Computed values

Calculations on MoSSe (Imm2) with PBE+D3(BJ) (remark: doubtful) yield a conduction-band effective mass of 0.54 m₀.
Calculations on V_{Ti}^0 in ordered Hf0.5Ti0.5Se2 (P-3m1) (24-atom cell) with r2SCAN+D3(BJ) yield a DOS within ~0.4 eV of EF of 0.358 states/eV per atom.
Calculations on C_{N} in V3GeN (Cmcm) (1 in 6) with r2SCAN meta-GGA yield a substitutional energy of 1.18 eV.
Calculations on Sb_{Zn} (site 2 of 5) in ordered ZnS0.2Te0.8 (R3m) (1 in 20) with DFT (PBEsol) yield a substitutional energy of 1.92 eV.
Calculations on a (11-20) film of SrMg2CO (about 8 Å thick (on the ordered crystal's own axes), with Ba for the outermost Sr) with DFT (PBEsol) yield an average nearest-neighbour interatomic distance of 2.158 Å and a height difference Δz between the highest and lowest atoms of 6.636 Å.
With DFT (PBEsol), we obtain for V_{Sn}^0 (site 1 of 5) in Sn5SiGe6 (P3m1) (36-atom cell, from the pure elements) an E_form of 2.20 eV.
Calculations on the (110) surface of strontium copper nitride SrCu2N2 (P2/m) (10.0 Å film) with r2SCAN meta-GGA yield an electron work function of 3.50 eV.
Calculations on the (0001) surface of Mg3Au intermetallic (P63/mmc) (17.0 Å film) with DFT (PBE) yield a calculated band-gap energy of 0.00 eV.
With DFT (PBEsol), we obtain for ordered Zr0.5Ti0.5O2 (I41/a) a calculated band-gap energy of 3.13 eV. When Zr0.5Ti0.5O2 (alloy, Pbcn) is measured, the band gap is 3.65 eV (diffuse reflectance at room temperature).
Calculations on B1 cadmium(II) sulfide with PET-OMAD-S (machine-learned potential) yield a mean atomic volume of 19.7 Å³ per atom. Experiment gives CdS (F-43m) a volume of 24.81 Å³/atom (diffraction).
With rev-vdW-DF2, we obtain for a 2D form of GST-124 (GeSb2Te4) (R3m) (1 layer) a calculated band-gap energy of 0.38 eV.
Calculations on Re substituting for W (site 1 of 2) in W2MoCrC4 (Pmm2) (25% Re) with DFT-LDA yield a DOS within ~0.4 eV of EF of 0.217 states/eV per atom.
Calculations on Hg substituting for Bi (site 2 of 2) in NiBi2TiS6 (R3) (1 in 8) with r2SCAN meta-GGA (remark: not the ground state; doubtful: the moment doesn't fit the electron count, so bands are partly filled on this k-mesh) yield a net spin magnetic moment per cell of 7.138 μB and a highest spin magnetic moment among all atomic sites of 1.319 μB.
With DFT (PBE), we obtain for CsCl-type cobalt monosilicide (110) (7.8 Å film) a magnetic moment of 0.20 Bohr magnetons per atom.
Calculations on the (100) surface of TaMo (Cmmm) (9.7 Å film) with DFT (PBEsol) (remark: doubtful: it includes the strain energy of another functional's geometry) yield a surface formation energy of 3.53 J m⁻².
With r2SCAN meta-GGA, we obtain for ordered PbTe0.25Se0.75 (R3m) a Voigt–Reuss–Hill shear modulus of 16.06 GPa, a Young's modulus E in the Hill approximation of 41.61 GPa, an elastic stiffness c11 of 68.22 GPa, an elastic stiffness c12 of 23.57 GPa, an elastic stiffness c13 of 23.67 GPa and an elastic stiffness c33 of 38.57 GPa.
With DFT (PBEsol), we obtain for Sn substituting for Ga in CuAu-ordered InGaP2 (P-4m2) (1 in 8) a calculated largest eigenvalue gap in the neighborhood of the Fermi level of 0.697 eV and a calculated energy separation between the highest filled and lowest empty states of 0.000 eV. Measurements on undoped InGaP2 (alloy, F-43m) find a band gap of 1.9 eV (295 K).
Calculations on V_{Zr}^0 in ordered Hf0.5Zr0.5O2 (I-4m2) (30-atom cell) with r2SCAN meta-GGA yield a net spin magnetic moment per cell of 4 μB and a highest spin magnetic moment among all atomic sites of 0.670 μB.
With DFT (PBEsol), we obtain for the (010) surface of indium gallium aluminum nitride InGaAlN3 (Cm) (8.1 Å film) an ionization energy of 5.42 eV.
With PET-OMat-S (machine-learned potential), we obtain for CuPt-ordered InP0.5As0.5 (11-20) (4.2 Å film) a surface formation energy of 0.41 J m⁻².
Calculations on Cs3Rb3Cl3IBr2 (Cmm2) with SevenNet-0 (machine-learned potential) yield a mean atomic volume of 38.5 Å³ per atom.
Calculations on orthorhombic tridymite (silicon dioxide) (C2221) with DFT (PBE) yield a mean atomic volume of 15.7 Å³ per atom. In the lab, it shows a volume of 15.08 Å³/atom (diffraction).
With DFT (PBEsol), we obtain for the (101) surface of cooperite (platinum monosulfide) (6.0 Å film) a surface formation energy of 0.86 J m⁻².
With r2SCAN+rVV10, we obtain for Bi3SbTe6 (Pm) a calculated band-gap energy of 0.57 eV.